{"compound": "orthorhombic Fe-Ir-Ni-Al compound FeIrNiAl", "space_group": "Pmmm", "method": "PBEsol", "computed electronic band gap [eV]": 0.00}
{"compound": "Sc2TiO", "space_group": "P63/mmc", "method": "MS2", "remark": "doubtful: it includes the strain energy of another functional's geometry", "E_f [eV per atom]": -1.52}
{"compound": "Co3Cu", "space_group": "P63/mmc", "method": "EAM (force field)", "elastic stiffness c44 [GPa]": 59.51, "ν_VRH": 0.332, "longitudinal sound speed in the polycrystalline material [km s⁻¹]": 5.419, "polycrystalline transverse sound velocity [km s⁻¹]": 2.718, "elastic-constant Debye temperature TD [K]": 404.7}
{"compound": "tetragonal Ir-Al compound Ir2Al3", "space_group": "I4/mmm", "system": "same cell size and shape as Co2Al3", "method": "PBEsol", "R(589 nm) [%]": 39.03, "n(589 nm)": 3.660, "k at 589 nm": 1.516, "n(193 nm)": 2.562, "k at 193 nm": 2.027}
{"compound": "rhombohedral rubidium praseodymium selenide RbPrSe2", "space_group": "R-3m", "system": "at 0.5 GPa", "method": "mBEEF", "⟨vF⟩ [10⁵ m/s]": 0.472, "spin polarisation near the Fermi level [%]": 100, "highest spin moment of any atom [μ_B]": 1.952}
{"compound": "monoclinic ordered Rb0.5Na0.5AgSe", "space_group": "C2/m", "method": "HISS+SOC", "CBM effective mass [m0]": 0.48}
{"compound": "Pd5SnAs2", "space_group": "Immm", "method": "HSE06", "density of states within about 0.2 eV of the Fermi energy [states/eV per atom]": 0.352}
{"compound": "monoclinic W-Mo-Ru compound W3Mo2Ru3", "space_group": "Pm", "system": "at 10 GPa", "method": "TM", "density of states within about 0.2 eV of the Fermi energy [states/eV per atom]": 0.964}
{"compound": "MgTaAu6", "space_group": "P4/mmm", "method": "PBEsol", "E_f [eV per atom]": -0.10}
{"compound": "monoclinic barium zirconium oxide BaZrO3", "space_group": "P21/m", "system": "same cell size and shape as BaTiO3", "method": "r2SCAN", "CBM effective mass [m0]": 0.59}
{"compound": "monoclinic potassium calcium hafnium selenide K2CaHfSe4", "space_group": "P2/m", "method": "PET-MAD-S 1.6 (machine-learned potential)", "E_f [eV per atom]": -1.76}
{"compound": "rhombohedral ordered CsSn0.5Ge0.5I3", "space_group": "R3m", "system": "+2% [11-20] uniaxial strain, lateral dimensions fixed", "method": "PBEsol", "computed minimum direct band gap [eV]": 0.300, "measured": "CsSn0.5Ge0.5I3 (alloy, R3m): band gap = 1.5 eV (film, optical absorption)"}